1. keatite (silicon(IV) oxide), (113) surface plane: r²SCAN (remark: may be polar) surface energy per unit area 1.90 J/m2 [experiment: SiO2 (amorphous): mean surface energy 0.259 J/m² (296 K, heat of solution)]
2. half-Heusler NaMgP (space group F-43m): r²SCAN calculated energy gap 2.13 eV
3. Al8Hf3N12 (space group P31m): r²SCAN formation energy ΔEcp relative to the most competing phases 134 meV per atom
4. In4S3 (space group Cmc21), temperature: 600, bands: hse06, carriers: holes, doping: 19: strained cells' stresses (r2SCAN+rVV10) longitudinal modulus CL as entered in AMSET 59 GPa
5. β-silver gallate: HSE calculated energy gap 1.86 eV [experiment: band gap 2.2 eV (powder)]
6. CsHgGaS3 (space group C2/c): HSE calculated min. direct gap 2.63 eV
7. SrIrO3 (space group Cmcm): HSE calculated energy gap 0.76 eV [experiment: SrIrO3 (Pnma): band gap 0 eV (a metal, no gap)]
8. MAX-phase niobium gallium carbide, spin-orbit: if heavy: phonons alone in r2SCAN, at 300 K phonon contribution to the electrical resistivity at 300 K 23.87 μΩ cm, conduction-electron mean free path at 300 K calculated with r2SCAN plus any correction for spin-orbit interaction 6.0 nm
9. In4SnS4 (space group Pa-3): HSEsol low-frequency dielectric constant 11.1
10. Th3As4 (space group I-43d), temperature: 600, bands: hse06, carriers: holes, doping: 19: AMSET without the carriers' screening of phonons (r2SCAN's bands fitted to HSE06's, with spin-orbit coupling) AMSET-predicted Seebeck coefficient α at nh = 10¹⁹ cm⁻³ and T = 600 K 428 uV/K, (S²σ)_max for hole doping (AMSET, T = 600 K) 49.6 μW/(cm K²), maximum p-type power factor along the best axis at 600 K from AMSET 49.6 μW/(cm K²), p-type power factor anisotropy at 600 K (AMSET, best-axis peak over worst-axis value at the same doping) 1.0, dimensionless figure of merit at 600 K, optimized over hole concentration, for an assumed phonon thermal conductivity 1.40
11. LiGaB2O5 (space group Ima2): r²SCAN G 66 GPa, Young's modulus E 169 GPa
12. SrCu2As2 (space group C2/m), no spin: r²SCAN V/N 18.8 Å³ per atom
13. InMoO2 (space group R-3m): r2SCAN+U crystallographic density Dx 6.92 g/cm³, formation energy ΔEcp relative to the most competing phases 52 meV per atom, total DOS at the Fermi energy 0.06 per eV per atom
14. Hf2CrC3 (space group P63/mmc): r²SCAN maximum local moment m_max 1.44 μ_B, spontaneous magnetization 0.00 T, magnitude of the spin polarization at the Fermi level 0.00 %, energy advantage of parallel spin alignment over the best alternative arrangement -85 meV per magnetic atom
15. CaTa2O6 (calcium metatantalate) (space group P42/mnm), temperature: 300, grain: 20: r²SCAN direction-averaged phonon thermal conductivity of the isotopically pure crystal at 300 K from the Boltzmann transport equation with r2SCAN 5.97 W/(m K), four-phonon scattering rate of heat-carrying phonons normalized to their total rate at 300 K (Boltzmann equation, r2SCAN functional) 14.8 %, phonon mean-free-path at a normalised accumulated thermal conductivity of 0.5 at 300 K (Peierls–Boltzmann equation, r²SCAN) 18.3 nm
16. ordered Cs0.75Li0.25F (space group R-3c): a learned potential, on a structure that the potential relaxed and DFT didn't MLIP-relaxed volume (no DFT relaxation) 22.58 Å³ per atom, MLIP formation energy (MLIP-relaxed structure, no DFT relaxation) -2.927 eV/atom, energy relative to competing phases from a machine-learning potential, on a geometry optimized with the potential but not with DFT 31 meV per atom
17. Li3SnGe2 (space group Cmmm), (151) surface: r2SCAN+rVV10 surface energy per unit area 0.66 J/m2
18. LaBiO3(0001) slab (space group R-3): r²SCAN E_vac − E_VBM 4.05 eV
19. Hf3Ge(130) slab (space group P42/n): r²SCAN E_vac − EF 3.69 eV
20. ordered Mg0.5Hg0.5S (space group R-3m): HSE calculated min. direct gap 3.12 eV, crystallographic density Dx 4.92 g/cm³, formation energy ΔEcp relative to the most competing phases 59 meV per atom
21. ordered In0.25Al0.75Sb (space group P-43m), temperature: 300: r2SCAN+rVV10 c-axis phonon thermal conductivity κph at T = 300 K (Boltzmann transport equation, r²SCAN meta-GGA) 20.92 W/(m K)
22. LaTe2S (space group Cmcm): r2SCAN+rVV10 lowest optical phonon frequency at Γ 34 cm^-1, highest Γ-point phonon frequency without LO–TO splitting 253 cm^-1
23. Na2PbNiO4 (space group C2/m): r2SCAN+U V/N 11.8 Å³ per atom
24. Sr2NbO4 (space group I4/mmm): GGA-PBEsol G 65 GPa, Young's modulus E 170 GPa